First-principles data

When HfZr3I8 (R3m) is calculated with r²SCAN+D3(BJ), the mean atomic volume is 30.7 A^3/atom.
We ran PBEsol on Mg3CdO4 (C2/m) and found that its compression modulus is 151 GPa.
When In₂Ga₂As₃Sb (P3m1) (ε_biax = +0.5% in the (0001) plane) is calculated with rev-vdW-DF2, the strain-induced change in total energy is 0.434 meV per atom and the mean in-plane stress (negative in compression) is 0.532 GPa.
When La₂LuSnN (P4/mmm) is calculated with TM (remark: doubtful: the cell isn't fully relaxed), the D(E) averaged from about 0.2 eV below to about 0.2 eV above EF is 0.801 states/eV per atom.
When B20 PtAl (P213) (-1.6% biaxial strain in the (111) plane) is calculated with HSE06, the calculated E_gap is 0.00 eV. Experiment gives unstrained PtAl (P213) a band gap of 0 eV (a metal, no gap).
We ran r2SCAN on Ba₂Al₃GaO₈ (P1) and found that its mean atomic volume is 15.1 A^3/atom.
When B₇P₂N₃Sb₂ (R3m) is calculated with HSE06, the E_form is 0.31 eV/atom.
When Mn₂Fe (C2/c) is calculated with PET-OMat-S (machine-learned potential), the E_form is -0.02 eV/atom.
We ran PET-OMAD-S+D3(BJ) (machine-learned potential) on TlMgAlI2Br4 (C2) and found that its E_form is -1.27 eV/atom.
We ran PBE0-1/3 on Ba₂RhVO₆ (Fm3̄m) (using the Ba₂RhTaO₆ cell parameters) and found that its calculated E_gap is 3.22 eV.
When chalcostibite copper antimony disulphide (Pnma) (ε_biax = -1.5% in the (001) plane) is calculated with PBEsol (remark: without LO-TO splitting), the maximum zone-center phonon frequency (no LO-TO splitting) is 351 cm⁻¹. As measured, CuSbS2 (orthorhombic chalcostibite, Pnma) has a highest zone-centre phonon of 332 cm⁻¹ (film, Raman spectroscopy).
When Ga₃InAs₂Sb₂ (Pmm2) is calculated with PET-OMAD-S (machine-learned potential), the E_form is -0.17 eV/atom.
When WPd₆Zn (P4/mmm) is calculated with MS-B86bl, the mean atomic volume is 14.6 A^3/atom.
We ran LDA on Cs3KH4 (Cmmm) and found that its VRH shear modulus G is 8.48 GPa, its modulus of elasticity (Hill average) is 21.45 GPa, its largest normal-mode wavenumber at the simulation cell's Brillouin-zone center is 751.9 cm⁻¹, its polycrystalline Poisson's ratio ν (Hill average) is 0.264, its longitudinal wave speed cL in a polycrystal is 2.799 km/s and its S-wave velocity of the polycrystalline material is 1.585 km/s.
We ran HISS on Ni₂VPO₇ (Cm) and found that its mean atomic volume is 10.9 A^3/atom.
We ran HISS on BeHg₃S₄ (I4̄2m) and found that its compression modulus is 74 GPa.